trigonal Hf4ZrNbN6 (P3m1), biaxially strained by -3% in the (0001) plane by r2SCAN -> strain normal to the (0001) plane 2.645 %
monoclinic SnGeSb4Se8 (Cm), +1% strain applied along the [100] axis by PBE -> computed band gap 0.16 eV
monoclinic Ta2TiVC4 (P2/m), biaxially strained by +2% in the (001) plane by PBE -> density of states within about 0.2 eV of the Fermi level 0.428 states/eV per atom, energy relative to the unstrained cell 15.51 meV/atom, mean in-plane stress, positive in tension 11.52 GPa
BAs (P-6m2) by TASK -> computed band gap 1.01 eV [expt.: BAs (zincblende, F-43m): band gap = 1.83 eV (single crystal, UV-Vis transmission)]